{"formula": "BaGeAs2O8", "sg": "C2/m", "case": "-1% biaxial strain in the (001) plane", "xc": "DFT-PBEsol", "E_strain [meV/atom]": 1.570, "mean in-plane stress σ∥ (positive = tensile) [GPa]": -1.826}
{"formula": "Ca₂BaPSb", "sg": "P4mm, tetragonal", "xc": "hybrid DFT (HSE06)", "calculated electronic band gap [eV]": 2.22}
{"formula": "AgY₂Ge", "sg": "Amm2, orthorhombic", "xc": "hybrid DFT (HSE06)", "formation enthalpy [eV/atom]": -0.68}
{"formula": "Cs2Na3LiAs2", "sg": "Pm", "xc": "DFT-PBEsol", "remark": "doubtful: the gap is so narrow that the bands may be inverted", "orientationally averaged effective hole mass (harmonic average) [m0]": 0.944}
{"formula": "Pd₃PtSr₂", "sg": "R3̄m, rhombohedral", "case": "+0.8% biaxial strain in the (10-10) plane", "xc": "hybrid DFT (HSE06)", "calculated electronic band gap [eV]": 0.00}
{"formula": "fct PtFe", "xc": "DFT (r2SCAN)", "D(E) averaged from about 0.2 eV below to about 0.2 eV above EF [states/eV per atom]": 0.612, "Fermi velocity averaged over the Fermi surface [10⁵ m/s]": 5.417, "spin polarization P close to the Fermi level [%]": -56.09, "highest spin moment of any atom [Bohr magnetons]": 3.295, "experimental value": "ordered moment = 2.8 μB (for Fe, by neutron diffraction, on a bulk sample)"}
{"formula": "HfLi₂Ca₂Se₅", "sg": "C2/m, monoclinic", "xc": "hybrid DFT (HSE06)", "calculated electronic band gap [eV]": 1.37}
{"formula": "Zn6HfO8", "sg": "Fm-3m", "xc": "HLE16", "effective mass of electrons [m0]": 0.29}
{"formula": "SnCdSSe", "sg": "P6̄m2, hexagonal", "xc": "LDA (VWN)", "calculated electronic band gap [eV]": 0.00}
{"formula": "Pb2GeSi5", "sg": "P3m1", "xc": "DFT-PBEsol", "B0 [GPa]": 62}
{"formula": "TlNbOBr4", "sg": "C2", "case": "+1.8% shear strain between [010] and [100]", "xc": "hybrid DFT (HSE06)", "calculated minimum direct energy gap [eV]": 2.106}
{"formula": "Ba2CaAu", "sg": "P4/mmm", "case": "on the lattice of Ba2SrAu", "xc": "DFT (r2SCAN)", "nearest-neighbor distance averaged over all atoms [Å]": 3.626, "Ca-site bond length averaged over the 12 nearest neighbours [Å]": 4.398}
{"formula": "W3Pt6CoCu2", "sg": "Cmmm", "xc": "optB88-vdW", "D(E) averaged from about 0.4 eV below to about 0.4 eV above EF [states/eV per atom]": 0.760, "spin polarization P close to the Fermi level [%]": -33.45, "highest spin moment of any atom [Bohr magnetons]": 1.825}
{"formula": "Sn₂TiHfS₄Se₄", "sg": "P1, triclinic", "xc": "rVV10", "remark": "doubtful: it relaxed to a cell whose proportions differ from the given one's by over 8%", "D(E) averaged from about 0.4 eV below to about 0.4 eV above EF [states/eV per atom]": 0.272, "Voigt–Reuss–Hill shear modulus [GPa]": 15.42, "Young's modulus (Voigt–Reuss–Hill average) [GPa]": 39.72, "ω_max(Γ) of the simulation cell [cm-1]": 320.1, "TiSnS₂Se₂–HfSnS₂Se₂ mixing energy (Cm endmembers as reference) [meV/atom]": 2.056, "Voigt-Reuss-Hill Poisson ratio ν_VRH": 0.288}
{"formula": "NbZrN₂", "sg": "Pmma, orthorhombic", "xc": "DFT-PBEsol", "remark": "without LO-TO splitting", "highest Γ-point phonon frequency [cm-1]": 667}
{"formula": "hexagonal La₂O₃", "xc": "DFT (LDA)", "cell volume per atom [Å³/atom]": 15.6, "experimental value": "La2O3 (Ia-3): volume = 18.62 Å³/atom (diffraction)"}
{"formula": "Li₄PdY", "sg": "F4̄3m, cubic", "xc": "PET-MAD-S 1.6 (machine-learned potential)", "remark": "without LO-TO splitting", "highest Γ-point phonon frequency [cm-1]": 565}
{"formula": "GaNaS₂", "sg": "I4̄2d, tetragonal", "case": "on the lattice of AgGaS2", "xc": "DFT-PBEsol", "lowest optical-branch frequency at the BZ center (negative for an imaginary mode) [cm-1]": 16.92, "one-third of the trace of the high-frequency dielectric tensor": 4.654, "long-wavelength refractive index n∞ averaged over polarisation directions": 2.157, "extraordinary minus ordinary refractive index": 0.129}
{"formula": "HgCd₃Sb₄P₄", "sg": "R3m, rhombohedral", "xc": "SOGGA", "calculated electronic band gap [eV]": 0.00}
{"formula": "Al₂Ca₃Te₆", "sg": "R3, rhombohedral", "xc": "DFT-PBEsol", "lowest optical-branch frequency at the BZ center (negative for an imaginary mode) [cm-1]": 37.89}
{"formula": "V₂TiCN₂", "sg": "P3m1, trigonal", "case": "on the lattice of TiW2CN2", "xc": "AM05", "calculated electronic band gap [eV]": 0.00}
{"formula": "SnNi₂Sc₂", "sg": "Immm, orthorhombic", "xc": "DFT-PBEsol", "cell volume per atom [Å³/atom]": 16.7, "experimental value": "SnNi2Sc2 (P4/mbm): volume = 17.00 Å³/atom (diffraction)"}
{"formula": "MoW₃Se₈", "sg": "P6̄m2, hexagonal", "case": "-2.4% biaxial strain in the (0001) plane", "xc": "r2SCAN+rVV10", "cell parameter a [Å]": 3.222, "lattice constant c [Å]": 26.57, "density ρ [g/cm^3]": 8.892, "nearest-neighbor distance averaged over all atoms [Å]": 2.515, "minimum first-shell coordination distance d_min of Se [Å]": 2.511, "longest center-to-vertex distance in the Se coordination polyhedron [Å]": 2.516}
{"formula": "Hg₂MgSe₂Te", "sg": "Imm2, orthorhombic", "xc": "DFT-PBEsol", "calculated minimum direct energy gap [eV]": 0.163}